Simulation summary

We ran r²SCAN+rVV10 on tetragonal YSc3In3N7 in I4mm, no. 107 and found that its computed energy gap is 0.62 eV.
We ran PBE on tetragonal Sr2PbTiO6 in P4mm, no. 99 (shear strain of +3% between the [110] and [001] directions) and found that its computed energy gap is 0.59 eV.
When tetragonal ordered Zn0.25Cd0.75Se in I-42m, no. 121 is calculated with HSE06, the computed energy gap is 1.52 eV.
We ran PBE on rhombohedral Au3AsS3 in R3c, no. 161 (same cell size and shape as Ag3AsS3) and found that its computed energy gap is 1.28 eV.
We ran PBEsol on orthorhombic SnPbGe2 in Pmm2, no. 25 (shear strain of +3% between the [010] and [100] directions) and found that its computed energy gap is 0.00 eV.
We ran HSE06@PBE on 4H-SnS2 and found that its computed energy gap is 2.11 eV. Experimentally, it has a band gap of 2.22 eV (4-layer polytype, optical absorption).
When 3C-SiC in F-43m, no. 216 (+1% uniaxial strain parallel to [110]) is calculated with PBEsol, the computed energy gap is 1.14 eV. Measurements on unstrained SiC (3C, F-43m) find a band gap of 2.39 eV.
When wurtzite InAs is calculated with HSE06, the computed energy gap is 0.23 eV. In the lab, InAs (wurtzite, P63mc) shows a band gap of 0.48 eV (nanostructure, 10 K, polarized photocurrent spectroscopy).
We ran r²SCAN on tetragonal ordered Na0.8Li0.2Br in I4/mmm, no. 139 (+0.5% uniaxial strain parallel to [001]) and found that its computed energy gap is 5.01 eV.
When orthorhombic Zn3S2Se in Imm2, no. 44 (-1% (010) biaxial strain) is calculated with PBE0@PBE, the computed energy gap is 3.66 eV.
When rhombohedral ordered Ge1.5Sn1.5N4 in R-3m, no. 166 (+2% biaxial strain in (11-20), no Poisson relaxation) is calculated with HSE06@PBE, the computed energy gap is 1.25 eV.
When zinc-blende CdS in F-43m, no. 216 is calculated with BLYP, the computed energy gap is 0.85 eV. Measurements on it find a band gap of 2.42 eV (sphalerite, 298 K).
We ran HSE06@PBE on monoclinic YIn2GaN4 in Cm, no. 8 and found that its computed energy gap is 1.29 eV.
We ran PBE on rhombohedral HfZr4CN4 in R3m, no. 160 and found that its computed energy gap is 0.00 eV.
We ran r²SCAN on tetragonal NiSi2 in I4/mcm, no. 140 (+1.6% (001) biaxial strain) and found that its computed energy gap is 0.00 eV.
We ran HSEsol on an ultrathin sheet of HfVTe4 and found that its computed energy gap is 0.00 eV.
We ran PBE0@PBE on tetragonal ordered Hf0.25Zr0.75Se2 in P-4m2, no. 115 (1 GPa) (remark: doubtful: the step to a band edge, which was taken from another method's bands, may not hold here) and found that its computed energy gap is 1.71 eV.
When monoclinic Au2PbS3 in Cc, no. 9 (-0.5% uniaxial strain parallel to [010]) is calculated with PBE+D3, the computed energy gap is 0.39 eV.
When SnSiO4 in Pmmm (at 10 GPa) is calculated with HSE06@PBE, the computed energy gap is 4.22 eV.
When cubic ZrSiO4 in F-43m, no. 216 (same cell size and shape as GeSiO4) is calculated with PBE0@PBE, the computed energy gap is 7.41 eV. As measured, unstrained ZrSiO4 (amorphous) has a band gap of 6.0 eV.
We ran HSE06@PBE on orthorhombic GeS and found that its computed energy gap is 1.64 eV. In experiments on it, the band gap is 1.7 eV (orthorhombic distorted rocksalt).
When tetragonal YGaN2 in P-4m2, no. 115 is calculated with HSE06@PBE, the computed energy gap is 1.49 eV.
We ran HSE06@PBE on an ultrathin sheet of ordered W0.5Mo0.5Se2 (-0.8% equibiaxial in-plane strain) and found that its computed energy gap is 2.03 eV.
We ran SCAN on trigonal HfNbWC3 in P3m1, no. 156 (same cell size and shape as TaNbWC3) and found that its computed energy gap is 0.00 eV.